First-principles data

| Formula | Symmetry | Case | Functional | Remark | Result | measured |
|---|---|---|---|---|---|---|
| B2AsSb | R3m | (11-20) surface, 5.3 Å film | PET-OMat-S (machine-learned potential) | - | specific surface energy 1.2 J/m^2 | - |
| zinc-blende BP | F-43m | (110) surface, 9.6 Å film | SCAN | - | calculated Eg (direct) 1.776 eV | BP (F-43m): smallest direct gap 4.25 eV (film, photo- and electroreflectance) |
| Al5PAs4 | I-4m2, #119 | - | DFT (LDA) | - | calculated bandgap energy 1.4 eV | - |
| quartz-type GeO2 | - | - | SevenNet-0 (machine-learned potential) | - | atomic volume 14 Å^3/atom | volume 13.53 Å³/atom (diffraction) |
| TaNb3Se16I2 | I222, #23 | - | DFT-PBEsol | - | formation energy from the elements -0.6 eV atom⁻¹ | - |
| HfTiSe2Te2 | Pm, #6 | - | rev-vdW-DF2 | - | density of states N(E) averaged over approximately EF ± 0.2 eV 0.337 states/eV per atom | - |
| NbW(001) surface | Cmme, #67 | 9.2 Å thick | DFT-PBE | - | ⟨dNN⟩ 2.746 angstrom; film thickness (nucleus to nucleus) 6.675 angstrom; separation of the closest pair of atoms 2.735 angstrom | - |
| Sr2CuO4 | I4/mmm | (001) surface, 6.0 Å film | DFT-PBE | doubtful: it includes the strain energy of another functional's geometry | specific surface energy 0.4 J/m^2 | - |
| CdO | - | (001) film, about 12 Å thick, with magnesium in place of the outermost cadmium | DFT-PBE | - | ionization energy 4.9 eV | - |
| ε-HfH2 | - | neutral H monovacancy, calculated in a cell of 24 atoms | optB88-vdW | - | density of states N(E) averaged over approximately EF ± 0.4 eV 0.216 states/eV per atom | - |
| hexagonal Na3Sb | P63/mmc, #194 | Sn substitutional on Sb, 1 of 6 replaced | DFT-r2SCAN | - | calculated largest energy gap near the Fermi level 0.593 eV; calculated ε(lowest unoccupied) − ε(highest occupied) 0.000 eV | undoped Na3Sb (α, P63/mmc): band gap 1.1 eV |
| BiSbTe3 | R3m, #160 | sheet, 3 monolayers | PBE+D3 | - | me* 0.09 m_0 | - |